With SevenNet-0 (machine-learned potential), we obtain for MoCoNi2 (space group Pmmm) (remark: not the ground state) a Voigt–Reuss–Hill shear modulus of 64.12 GPa, an isotropic Young's modulus in the Voigt–Reuss–Hill (VRH) scheme of 176.1 GPa and a highest Gamma-point phonon wavenumber of the calculated cell of 274.9 cm^-1.

With DFT-PBE, we obtain for TaNbMo4P6 (space group Cm) a calculated energy gap of 0.00 eV.

Experiment gives unstrained MgGeO3 (Pbca) an optical gap of 5.68 eV (polycrystal, 295 K, diffuse reflectance). Calculations on MgGeO₃ (space group R32, No. 155) (under biaxial strain of +1.2% in the (0001) plane) with DFT-PBEsol yield a calculated minimum direct band gap of 2.958 eV.

With DFT (LDA), we obtain for Pb₂TiHfO₆ (space group Pmm2, No. 25) (remark: doubtful) a directionally averaged hole effective mass (harmonic mean) of 0.487 mₑ.

With DFT-r2SCAN, we obtain for Sn3SiGe2N6 (space group C2/m) a theoretical density of 7.003 g/cc, an average distance from each atom to its closest neighbor of 1.993 angstrom, a cell parameter a of 5.208 angstrom, a b-axis lattice constant of 9.024 angstrom, a c lattice constant of 6.429 angstrom and a conventional unit cell angle β of 105.7 degrees.

Calculations on InGaAlSb₃ (space group P3m1, No. 156) with DFT-PBEsol yield a theoretical density of 5.178 g/cc, an average distance from each atom to its closest neighbor of 2.683 angstrom, a cell parameter a of 4.435 angstrom, a c lattice constant of 10.86 angstrom and a mean distance d_avg of the 4 nearest atoms from the Sb site of 2.717 angstrom.

Calculations on rutile (TiO₂) ([100]–[001] shear strain: +4.5%) with MACE-MPA-0 (machine-learned potential) yield a strain-induced change in total energy of 7.354 meV atom⁻¹ and a shear stress σ_s of 4.902 GPa.

Calculations on KCdLuH₆ (space group P3m1, No. 156) with DFT-PBEsol yield a softest optical mode frequency at q = 0 (negative if unstable) of -828.8 cm^-1.